DFT results

| Crystal | Space group | System | Theory | Remark | Result | lab value |
|---|---|---|---|---|---|---|
| zinc-blende AlAs | F-43m | - | DFT-PBEsol | - | cell volume per atom 22.9 Å3/atom | volume = 22.67 Å³/atom (diffraction) |
| ZnBr2 | I41/acd | - | DFT-PBE | it relaxed far from the starting structure | unit cell dimension a 12.787 angstrom; c 21.436 angstrom | a = 11.434, c = 21.8 Å |
| spinel MnFe2O4 | Fd-3m | - | DFT-PBE | - | formation energy per atom -1.33 eV atom⁻¹ | formation enthalpy = -1230 kJ/mol (298 K, thermochemical tables) |
| 2H-SnS2 | - | - | DFT-PBEsol | - | maximum phonon frequency at Γ with the non-analytical term correction 351 cm⁻¹ | - |
| KInS2 | C2/c | - | DFT-HSE06 | - | cell volume per atom 28.7 Å3/atom | volume = 27.91 Å³/atom (diffraction) |
| CsCl-type CsBr | Pm-3m | - | vdW-DF2 | - | formation energy per atom -1.93 eV atom⁻¹ | formation enthalpy = -97.7 kcal/mol (298 K) |
| chalcopyrite AgAlSe2 | - | using the r²SCAN-relaxed structure | DFT-HSE06 | - | calculated E_g 2.31 eV | band gap = 2.55 eV (chalcopyrite) |
| L12 ScAl3 | Pm-3m | - | PBE0 | - | single-crystal elastic constant C33 203 GPa; single-crystal elastic constant C44 80.1 GPa; single-crystal elastic constant C66 80.1 GPa | - |
| β′-MgAg | - | - | r2SCAN+rVV10 | - | cohesive energy per atom 2.69 eV atom⁻¹ | - |
| GdPd | Cmcm | - | r2SCAN0 | - | spin magnetic moment of Gd 7.20 μ_B | - |
| cubic Laves phase CeAl2 | - | - | PBE+D3 | - | spin magnetic moment of Ce 0.68 μ_B | ordered moment = 0.89 μB (for Ce, maximum value in modulated-moment structure) |
| orpiment (As2S3) | - | - | RPBE | - | unit cell dimension a 5.069 angstrom; b 13.626 angstrom; c 12.435 angstrom; angle β between lattice vectors a and c 114.06 deg | a = 4.22, b = 9.57, c = 11.46 Å (monoclinic layered orpiment, powder XRD, on the paper's own axes) |
| CuHg(SeO3)2 | P21/c | - | revPBE | it relaxed far from the starting structure | formation energy per atom -0.54 eV atom⁻¹ | - |
| wurtzite MgTe | P63mc | - | HSEsol | - | calculated E_g 3.28 eV | band gap = 3.49 eV (β, wurtzite, direct) |
| CaV2O6 | C2/m | - | RPBE | it relaxed far from the starting structure | unit cell dimension a 11.043 angstrom; b 3.687 angstrom; c 7.310 angstrom; angle β between lattice vectors a and c 100.03 deg | a = 10.063, b = 3.674, c = 7.04 Å (powder, synchrotron X-ray diffraction, on the paper's own axes) |
| hcp Tc | P63/mmc | - | optB86b-vdW | - | effective isotropic shear modulus μ 144 GPa; Young's modulus of a randomly oriented polycrystal 374 GPa; Poisson's ratio (polycrystalline average) 0.301; single-crystal elastic constant C11 509 GPa; single-crystal elastic constant C12 238 GPa; single-crystal elastic constant C13 188 GPa | shear modulus = 122 GPa (hcp, polycrystal, 298 K), Young's modulus = 328 GPa (hcp, polycrystal, 78 K), Poisson's ratio = 0.31 (hcp) |
| Ba6Al4(B6O13)(B6O14)(BO3)2 | P-1 | - | vdW-DF-cx | - | formation energy per atom -2.83 eV atom⁻¹ | - |
| Y2Mo4O15 | P21/c | - | vdW-DF2 | - | unit cell dimension a 7.056 angstrom; b 9.774 angstrom; c 10.775 angstrom; angle β between lattice vectors a and c 105.35 deg | a = 6.811, b = 9.583, c = 10.512 Å (monoclinic, single crystal, 293 K, single-crystal X-ray diffraction, on the paper's own axes) |
| Ba2BiInSe5 | Cmc21 | - | DFT (LDA) | - | unit cell dimension a 4.262 angstrom; b 18.722 angstrom; c 12.895 angstrom | a = 4.328, b = 19.117, c = 13.181 Å (293 K, diffraction, on the paper's own axes) |
| C15 ZrMo2 | - | - | optB86b-vdW | - | effective isotropic shear modulus μ 58.2 GPa; Young's modulus of a randomly oriented polycrystal 159 GPa; Poisson's ratio (polycrystalline average) 0.366; single-crystal elastic constant C11 265 GPa; single-crystal elastic constant C12 165 GPa; single-crystal elastic constant C13 165 GPa | shear modulus = 66.1 GPa (C15 Laves, polycrystal, corrected for porosity, sample contains 5% Mo, pulse-echo ultrasound) |
| antifluorite Mg2Pb | - | - | r2SCAN+D3 | - | longitudinal sound velocity 4.07 km/s; v_T 2.51 km/s; Debye temp. 278 K | Debye temperature = 244 K (300 K) |
| orthorhombic Sb2Se3 | Pnma | - | DFT-r2SCAN | - | unit cell dimension a 12.438 angstrom; c 11.764 angstrom | a = 11.741, b = 3.962, c = 11.585 Å (orthorhombic, 40 K, Pnma setting, powder XRD, on the paper's own axes) |
| vysotskite (PdS) | P42/m | - | BEEF-vdW, with its ensemble's spread | - | formation energy per atom -0.34 eV atom⁻¹ | formation enthalpy = -75 kJ/mol |
| Pd2Si | P-62m | - | vdW-DF-cx | - | formation energy per atom -0.72 eV atom⁻¹ | formation enthalpy = -240 kJ/mol (298 K) |